{"formula": "hexagonal AlB2 (aluminum diboride)", "sg": "P6/mmm", "xc": "PET-OMat-S (machine-learned potential)", "E_f [eV/atom]": -0.03, "experiment": "formation enthalpy -0.231 eV/atom (hexagonal)"}
{"formula": "monoclinic Mg2C3 (magnesium sesquicarbide)", "sg": "C2/m", "xc": "HSE06", "min. optical phonon freq. at Γ (imag. as negative) [cm^-1]": 234.4}
{"formula": "orthorhombic HfTi2N", "sg": "Cmmm", "xc": "BLYP", "V/N [Å3/atom]": 15.4}
{"formula": "cubic ZrRuSe", "sg": "F-43m", "case": "constrained to the ZrRuTe lattice", "xc": "PBEsol", "min. optical phonon freq. at Γ (imag. as negative) [cm^-1]": 128.9}
{"formula": "NiAs-type chromium monotelluride", "sg": "P63/mmc", "xc": "HSE06", "remark": "without LO-TO splitting", "highest phonon wavenumber at q = 0 (without LO–TO splitting) [cm^-1]": 207}
{"formula": "tetragonal Rb2MgSiSe4", "sg": "I-42m", "xc": "PBEsol", "bulk modulus K [GPa]": 23}
{"formula": "Li6BiSb", "sg": "P4/mmm", "xc": "r2SCAN", "V/N [Å3/atom]": 18.0}
{"formula": "orthorhombic Ta3P5", "sg": "Cmcm", "case": "biaxially strained by -1.5% in the (010) plane", "xc": "r2SCAN", "longest Ta bond length in the first coordination shell [angstrom]": 2.556, "relative change in the (010) interplanar spacing [%]": 1.028}
{"formula": "orthorhombic Sc3W2Se", "sg": "Immm", "xc": "HSE06", "E_f [eV/atom]": 0.23}
{"formula": "tetragonal TaRh", "sg": "P4/mmm", "xc": "HSE12", "remark": "without LO-TO splitting", "highest phonon wavenumber at q = 0 (without LO–TO splitting) [cm^-1]": 199}
{"formula": "MgAuPd2", "sg": "P4/mmm", "xc": "PET-OMat-S (machine-learned potential)", "E_f [eV/atom]": -0.55}
{"formula": "triclinic CsSeO4", "sg": "P-1", "xc": "HSE06", "E_f [eV/atom]": -0.94}
{"formula": "hexagonal FrLuS2", "sg": "P63/mmc", "case": "constrained to the FrLuSe2 lattice", "xc": "WC", "calculated smallest direct gap [eV]": 1.829}
{"formula": "trigonal MoCu2Au2", "sg": "P-3m1", "case": "constrained to the MoPd2Au2 lattice", "xc": "HSE06", "min. optical phonon freq. at Γ (imag. as negative) [cm^-1]": 24.22}
{"formula": "cubic scandium nitride", "case": "biaxially strained by +3% in the (110) plane", "xc": "PBEsol", "remark": "without LO-TO splitting", "highest phonon wavenumber at q = 0 (without LO–TO splitting) [cm^-1]": 287, "experiment": "ScN (Fm-3m): highest zone-centre phonon 340.7 cm⁻¹ (film, spectroscopic ellipsometry)"}
{"formula": "Sc2HfCu", "sg": "P4/mmm", "xc": "PBEsol", "C13 [GPa]": 66.70, "C33 [GPa]": 119.4, "C44 [GPa]": 57.69, "direction-averaged Drude plasma frequency [eV]": 3.878, "bare in-plane plasma frequency ω_p,ab [eV]": 4.123, "Drude ħω_p (c-axis component) [eV]": 3.335}